| crystal | symmetry | system | functional | remark | result | lab value |
|---|---|---|---|---|---|---|
| A15 Nb3Te | - | Li replacing Nb (Li_Nb), substitution level 1/24 | DFT-r2SCAN | - | lattice constant a 5.264 Å; mean distance from the doped site to its 14 nearest neighbours 3.057 Å; change in volume per atom -0.307 % | - |
| Hg2GeTe4 | I-4, #82 | Cd replacing Hg (Cd_Hg) (site 1 of 2), substitution level 1/10 | DD-RSH-CAM | - | theoretical widest gap near the Fermi level 0.901 eV; theoretical gap between filled and empty levels 0.901 eV | undoped Hg2GeTe4 (I-4): band gap = 0.4 eV (polycrystal, Goldsmid-Sharp estimate from the measured Seebeck maximum) |
| MgGa2Te4 | R-3m, #166 | - | r2SCAN+rVV10 | doubtful: the gap is so narrow that the bands may be inverted | hole mass (harmonic mean over directions) 0.876 m_e | - |
| NbW3Se8 | Imm2, #44 | Fe replacing W (Fe_W) (site 1 of 2), substitution level 1/6 | r2SCAN-L | - | density of states within about 0.4 eV of the Fermi level 0.123 states/eV per atom | - |
| RbK3Na2As2 | P3m1 | (11-20) surface, 10.6 Å film | r2SCAN+rVV10 | - | electron affinity 2.39 eV | - |
| Zr2Pd3NiAl2(11-20) | P3m1, #156 | d_slab = 10.5 Å | DFT-r2SCAN | - | work function 4.31 eV | - |
| Nb2CrMn3Ru6 | C2/m, #12 | - | SevenNet-l3i5 (machine-learned potential) | - | bulk modulus 194 GPa | - |
| LaYRhCu | F-43m, #216 | - | PET-OMAD-S (machine-learned potential) | - | bulk modulus 82 GPa | - |
| wolframite-type NiMoO4 | P2/c | Au substituting for Ni, 1 in 4 | HISS | not the ground state | theoretical gap between filled and empty levels 1.522 eV; net spin moment of the cell 7 μB; largest spin moment on one atom 1.770 μB | - |
| Rb2CdF2Cl2 | - | (100) film, about 9 Å thick (on the ordered crystal's own axes), with Hg for the outermost Cd | DFT-PBEsol | - | mean distance to the nearest neighbour 2.462 Å; height between the outermost atoms 7.420 Å; distance from a replaced site to the nearest atom of the rest of the film 2.354 Å | - |
| VZn3Ga3 | R-3m, #166 | neutral native vanadium interstitial, vs. pure elements, 28 atoms/cell | DFT-r2SCAN | - | formation energy 0.17 eV | - |
| GaAl3N3As | P3m1 | (11-20) surface, 6.5 Å film | DFT-r2SCAN | - | surface energy 0.71 J/m2 | - |